DFT results

Q: What does DFT (PBEsol) give for TaZnSi2 (P4/mmm, tetragonal)?
A: The unscreened plasma energy averaged over polarisation directions is 7.127 eV, the in-plane Drude plasma frequency is 6.828 eV, the c-axis Drude plasma frequency is 7.692 eV, the directionally averaged resistivity–mean free path product is 7.198 10⁻¹⁶ Ω m², the product of resistivity and electron mean free path in the ab plane is 7.781 10⁻¹⁶ Ω m² and the c-axis resistivity scaling figure of merit (ρ0λ) is 6.261 10⁻¹⁶ Ω m².

Q: What does HSE06 hybrid DFT give for Sr3In2O5Se (P4/mmm, tetragonal)?
A: The density ρ is 5.647 g/cm3, the avg. NN distance rNN is 2.365 Å, the a is 4.144 Å, the c lattice constant is 11.16 Å and the mean first-shell distance ⟨R⟩ for the Sr site is 2.853 Å.

Q: What does PET-MAD-S 1.6 (machine-learned potential) give for scheelite-type CaMoO4 (I41/a) (remark: without LO-TO splitting)?
A: The highest phonon wavenumber at q = 0 (without LO–TO splitting) is 863 1/cm.
Experiment gives it a highest zone-centre phonon of 880 cm⁻¹ (scheelite, powder, Raman).

Task: estimate the DFT (PBEsol) result for Sc5In3N8 (R-3m, rhombohedral).
Answer: C13 101.7 GPa, C33 378.1 GPa, C44 97.58 GPa, Poisson's ratio (Voigt–Reuss–Hill average) 0.249, longitudinal sound velocity vl (polycrystalline) 7.729 km s⁻¹ and isotropic aggregate VS 4.468 km s⁻¹

Task: estimate the PET-OMat-S (machine-learned potential) result for VTiSi (P4/nmm, tetragonal).
Answer: enthalpy of formation -0.40 eV/atom

Q: What does rSCAN give for InS3 (P1, triclinic)?
A: The hole eff. mass (directional harmonic avg.) is 1.849 mₑ.

Task: estimate the r2SCAN meta-GGA result for BaZn2MgSi2O8 (P-3, trigonal) (remark: without LO-TO splitting).
Answer: highest phonon wavenumber at q = 0 (without LO–TO splitting) 963 1/cm

Q: What does DFT (PBEsol) give for AgCuTlInS4 (I-4, tetragonal) (on the lattice of AgCuTlInSe4)?
A: The lowest ω_opt(Γ) (< 0 if imaginary) is 43.79 1/cm.